Calculated properties

BiNbO4 [Cmc21], +2.25% uniaxial strain along [010]
functional: DFT (PBEsol)
mean atomic volume: 14 Å^3/atom
observed: unstrained BiNbO4 (P-1): volume = 13.55 Å³/atom (diffraction)

orthorhombic Y₂Rh₂Cu [Immm]
functional: HSE06 hybrid DFT
mean atomic volume: 19 Å^3/atom

K2MgSiTe4 [I-4]
functional: PBE0+SOC
mean atomic volume: 37 Å^3/atom

double perovskite Ba₂ScSbO₆
functional: SevenNet-l3i5 (machine-learned potential)
mean atomic volume: 14 Å^3/atom

cubic Co₃Al [Fm3̄m]
functional: r2SCAN meta-GGA
mean atomic volume: 11 Å^3/atom

tetragonal ordered In₀.₇₅Ga₀.₂₅Bi [P4̄m2]
functional: DFT (PBEsol)
mean atomic volume: 36 Å^3/atom

cubic titanium trifluoride [Pm3̄m]
functional: r2SCAN meta-GGA
mean atomic volume: 15 Å^3/atom
observed: TiF3 (R-3c): volume = 14.53 Å³/atom (diffraction)

tetragonal PtNi₃Si₂ [P4mm]
functional: mBEEF
mean atomic volume: 12 Å^3/atom

orthorhombic tantalum phosphide [Pnma]
functional: DFT-LDA
mean atomic volume: 15 Å^3/atom

orthorhombic CaPtGa₂Sn [Fmm2]
functional: DFT (PBEsol)
mean atomic volume: 21 Å^3/atom

GeC [R3m]
functional: PBEsol+D3(BJ)
mean atomic volume: 12 Å^3/atom

KLi2Sb [R-3m]
functional: HSE06 hybrid DFT
mean atomic volume: 28 Å^3/atom

Rb2ThSnS4 [P2/m]
functional: r2SCAN+SOC
mean atomic volume: 30 Å^3/atom

B1 indium nitride
functional: SOGGA
mean atomic volume: 12 Å^3/atom
observed: InN (P63mc): volume = 15.39 Å³/atom (diffraction)

trigonal ScTiSnN [P3̄m1]
functional: PET-OMAD-S (machine-learned potential)
mean atomic volume: 15 Å^3/atom

rhombohedral Ga₃AsSe₃Te₃ [R3m]
functional: BEEF-vdW
mean atomic volume: 26 Å^3/atom